First-principles data

Pd4Ag3Ga(100) (I4/mmm) (6.2 Å film) was studied in HSEsol, where its calculated bandgap equals 0.00 eV.

Within PBEsol, SrZn2AlSi(100) (I4mm) (6.4 Å film) is found to have a calculated bandgap of 0.00 eV.

Within r2SCAN, Na2MgCl2Br2 (Cmmm) is found to have a calculated bandgap of 5.43 eV.

TiMoCu(100) (P4/nmm) (4.7 Å film) was studied in PBEsol, where its calculated bandgap equals 0.00 eV.

The (10-10) surface of Ti2Si (P63/mmc) (15.2 Å film) was studied in HISS, where its calculated bandgap equals 0.00 eV.

A 2D sheet of ordered SnS0.5Se1.5 (R-3m) (2 layers) was studied in HSEsol, where its calculated bandgap equals 1.28 eV.

Within HSE06, CaMg5Ga2(010) (Immm) (12.6 Å film) is found to have a calculated bandgap of 0.00 eV.

BaBe2N2(101) (I4/mcm) (7.0 Å film) was studied in r2SCAN, where its calculated bandgap equals 1.73 eV.

Within WC, CaAg2Ga2 (P4/nmm) is found to have a calculated bandgap of 0.00 eV.

The (11-20) surface of Mg2CdZnTe4 (R3m) (4.5 Å film) was studied in HISS, where its calculated bandgap equals 3.58 eV.

Within HSE06+D3(BJ), a 2D sheet of ordered W0.2Mo0.8S0.8Se1.2 (Cm) (2 layers) is found to have a calculated bandgap of 1.67 eV.

A slab cut parallel to the (110) plane of MnFe2Ge (about 8 Å thick) was studied in HSE06, where its calculated bandgap equals 0.00 eV.

ordered K3Zn0.5Cd0.5H5 (I-42m) was studied in r²SCAN+D3(BJ), where its calculated bandgap equals 4.06 eV.

A 2D sheet of Hf3S3Se2Te (Cm) (1 layer) was studied in HSE06+D3, where its calculated bandgap equals 0.73 eV.

Within HSE06, Zr2TiNb2N5 (I4mm) is found to have a calculated bandgap of 0.00 eV.

Within HISS, TiIr3(10-10) (P6_3/mmc) (9.5 Å film) is found to have a calculated bandgap of 0.00 eV.

InGaS2Se (Cm) was studied in HSE06, where its calculated bandgap equals 1.33 eV.

Within r²SCAN+D3(BJ), ScSb5Se6Te3 (Cm) is found to have a calculated bandgap of 0.74 eV.

In experiments on bulk LaZnPO (P4/nmm), the band gap is 1.5 eV (approximate). Within N12-SX, the (100) surface of LaZnPO (P4/nmm) (8.0 Å film) is found to have a calculated bandgap of 2.10 eV.

CoCu4Al5(100) (C2/m) (20.0 Å film) was studied in HSE06, where its calculated bandgap equals 0.00 eV.

MgRh3In2 (P-3m1) was studied in LDA, where its calculated bandgap equals 0.00 eV.

AgGaOS(001) (P2_1/c) (11.6 Å film) was studied in HLE16, where its calculated bandgap equals 2.42 eV.

Within HSEsol, CrCu8 (I4/mmm) is found to have a calculated bandgap of 0.00 eV.

MnFe3Co (Imm2) was studied in r2SCAN, where its calculated bandgap equals 0.00 eV.

Within WC, Sc2SiGeO7 (Imma) is found to have a calculated bandgap of 3.58 eV.

In experiments on bulk CuGeO3 (Pmma), the optical gap is 3.5 eV (roughly, at an unstated temperature, from the absorption edge). CuGeO3(010) (P2_1/c) (6.8 Å film) was studied in HISS, where its calculated bandgap equals 4.35 eV.

A slab cut parallel to the (100) plane of AgAlO2 (about 11 Å thick, with Na for the outermost Ag) was studied in PBEsol, where its calculated bandgap equals 0.85 eV.

NaO(11-20) (P6_3/mmc) (7.4 Å film) was studied in r2SCAN, where its calculated bandgap equals 2.23 eV.

ordered In0.1Ga0.1Al0.8As0.8Sb0.2 (Pm) was studied in HSE06, where its calculated bandgap equals 1.26 eV.

Within r2SCAN, BaPd2GaSb(100) (P4/nmm) (4.6 Å film) is found to have a calculated bandgap of 0.00 eV.

Within HSE06, Nb2RhAu2(010) (Immm) (8.0 Å film) is found to have a calculated bandgap of 0.00 eV.

Within HSE06, Rb2CdZn2O4 (C2/m) is found to have a calculated bandgap of 2.51 eV.